Calculated properties

Crystal  Space group  System  experiment  Method  Result
barium magnesium fluoride  Cmcm  -  BaMgF4 (Cmc21): volume = 14.47 Å³/atom (150 K, diffraction)  vdW-DF2  volume 15.2 Å³/atom
Nb3Au  Pm-3n  -3% biaxial strain in the (111) plane  unstrained Nb3Au (Pm-3n): volume = 17.66 Å³/atom (diffraction)  MACE-MPA-0 (machine-learned potential)  volume 17.3 Å³/atom
Ca4Cu2S5O  C2/m  -  -  PBEsol  density of states within about 0.4 eV of the Fermi level 0.110 states/eV per atom
AlN  F-43m  +4.5% shear strain between [110] and [001]  -  PBEsol  hole mass (harmonic mean over directions) 0.678 m_e; energy relative to the unstrained cell 11.96 meV/atom; shear stress 8.113 GPa